Computed values

We ran DFT-PBE on RhCo (R-3m, no. 166) and found that its V/N is 12.9 Å³/atom.
When a (1 0 0) slab of monoclinic WP2 (11.2 Å film) is calculated with DFT (r2SCAN), the work function Φ is 4.76 eV.
We ran SevenNet-l3i5 (machine-learned potential) on Mo2CuNiAl8 (P4/mmm, no. 123) and found that its G_VRH is 45.06 GPa, its VRH Young's modulus is 119.2 GPa, its highest Γ-point phonon frequency of the simulation cell is 405.5 cm⁻¹ and its alloy formation enthalpy from the I4/mmm parent compounds MoCuAl4 and MoNiAl4 is -1.135 meV/atom.
We ran DFT (LDA) on a neutral vacancy on the Na sublattice (V(Na)) (site 2 of 4) in ordered Na2Si0.5Ge0.5O3 (Cm, no. 8) (24-atom cell) and found that its net magnetic moment of the simulation cell (spin only) is 1 Bohr magnetons and its highest spin magnetic moment among all atomic sites is 0.180 Bohr magnetons.
Experiment gives undoped K2PdCl4 (P4/mmm) an optical gap of 1.83 eV (single crystal, 8 K, optical absorption). We ran PBE0@PBE on a neutral Cl vacancy in K2PdCl4 (P4/mmm) (28-atom cell) (remark: doubtful) and found that its theoretical largest energy gap near the Fermi level is 2.559 eV.
When TiMoSi4 (F222, no. 22) is calculated with DFT-PBEsol, the ΔEf is -0.61 eV atom⁻¹.
When CsNaSe (P4/nmm) is measured, the volume is 33.56 Å³/atom (diffraction). We ran PBEsol+D3 on CsNaSe (F-43m, no. 216) and found that its V/N is 38.5 Å³/atom.
When neutral Ga on the Al site (Ga(Al)) (site 2 of 3) in GaAl5As6 (C2/m, no. 12) (36-atom cell) is calculated with DFT (r2SCAN), the electronic DOS in a window of about ±0.4 eV centered on the Fermi energy is 0.241 states/eV per atom.
When ordered Mg0.5Zn0.5GeO3 (R3, no. 146) is calculated with MACE-MPA-0 (machine-learned potential), the V/N is 10.2 Å³/atom.
We ran DFT (LDA) on In6PAs5 (P2, no. 3) and found that its a is 6.010 Å, its unit-cell edge length b is 6.019 Å and its unit-cell parameter c is 9.463 Å.
We ran LDA (VWN) on a film with its surfaces parallel to the (001) planes of ScAu2 (about 13 Å thick) and found that its electronic DOS in a window of about ±0.2 eV centered on the Fermi energy is 0.659 states/eV per atom.
When CoIrNi2Si4 (P21/m, no. 11) is calculated with GFN1-xTB (tight binding) (remark: doubtful: it relaxed to a cell whose proportions differ from the given one's by over 8%), the V/N is 13.8 Å³/atom.
We ran PET-OMAD-S (machine-learned potential) on Y-site Sr (Sr(Y)) in YScInN3 (P3m1, no. 156) (1 in 4) and found that its substitution energy E_sub is 3.27 eV.
When a (1 0 0) slab of Ni2Cu5 (C2/m, no. 12) (8.2 Å film) is calculated with DFT-PBEsol, the work function Φ is 4.68 eV.
We ran MACE-MPA-0+D3(BJ) (machine-learned potential) on a (1 0 0) slab of o-HfO2 (Pca21, no. 29) (10.4 Å film) (remark: doubtful: a label or description may not fit the structure that was computed) and found that its surface energy per unit area is 1.51 J m⁻².
We ran PET-OMAD-S (machine-learned potential) on a (1 0 0) slab of Hf2TaC3 (C2/m, no. 12) (20.4 Å film) and found that its surface energy per unit area is 1.86 J m⁻².
We ran DFT-PBEsol on ordered Sn0.125Si0.875 (R3, no. 146) and found that its a is 9.660 Å and its unit-cell parameter c is 5.699 Å.
We ran PET-OMAD-S (machine-learned potential) on the (100) surface of InGa2P3 (I-4m2) (7.9 Å film) and found that its surface energy per unit area is 0.79 J m⁻².
When a (1 1 0) slab of CuSe (F-43m, no. 216) (5.7 Å film) is calculated with DFT-PBEsol, the theoretical E_gap is 0.00 eV.
When a (11-20) slab of ordered ZnS0.5Se0.5 (R3m, no. 160) (5.8 Å film) is calculated with PBE+D3(BJ) (remark: doubtful: it includes the strain energy of another functional's geometry), the surface energy per unit area is 0.62 J m⁻².
In experiments on SiO2 (amorphous), the electron affinity is 0.9 eV (298 K). We ran HSE06@PBE on a (1 1 0) slab of rutile-type SiO2 (8.9 Å film) and found that its EA is 3.42 eV.
We ran PET-OMat-S (machine-learned potential) on NaCl-type SrTe and found that its ΔEf is -1.75 eV atom⁻¹.
When Co2RhAl3 (P-3m1, no. 164) is calculated with SevenNet-0 (machine-learned potential), the alloy formation enthalpy from the Pm-3m parent compounds CoAl and RhAl is 20.61 meV/atom.
We ran DFT-PBEsol on neutral interstitial O (O(i)) in ZrO2 (Pca21, no. 29) (24-atom cell, Zr-rich) and found that its E_form is 6.78 eV.